Simulation summary

Formula	Symmetry	Functional	RPA equilibrium volume [Å³ per atom]	measured
MgN3Re	Cc, #9	the RPA on the volume (on r²SCAN's orbitals)	16.83	-
Al3O8V2	P21, #4	the RPA on the volume (on r²SCAN's orbitals)	9.23	-
SiO2	Cmc21	the RPA on the volume (on r²SCAN's orbitals)	16.23	SiO2 (P3221): volume = 12.58 Å³/atom (298 K, diffraction)
HLi3O5W	P-1, #2	the RPA on the volume (on r²SCAN's orbitals)	9.03	-
Na2Mg(SO3)2·2H2O	P-1	the RPA on the volume (on PBEsol's orbitals)	11.48	-
ZnCO3·5H2O	P-1, #2	the RPA on the volume (on r²SCAN's orbitals)	8.03	-
Ca4ZrSi4O14·5H2O	P1, #1	the RPA on the volume (on r²SCAN's orbitals)	10.17	-
CNiTh2	Cmcm, #63	the RPA on the volume (on r²SCAN's orbitals)	20.42	-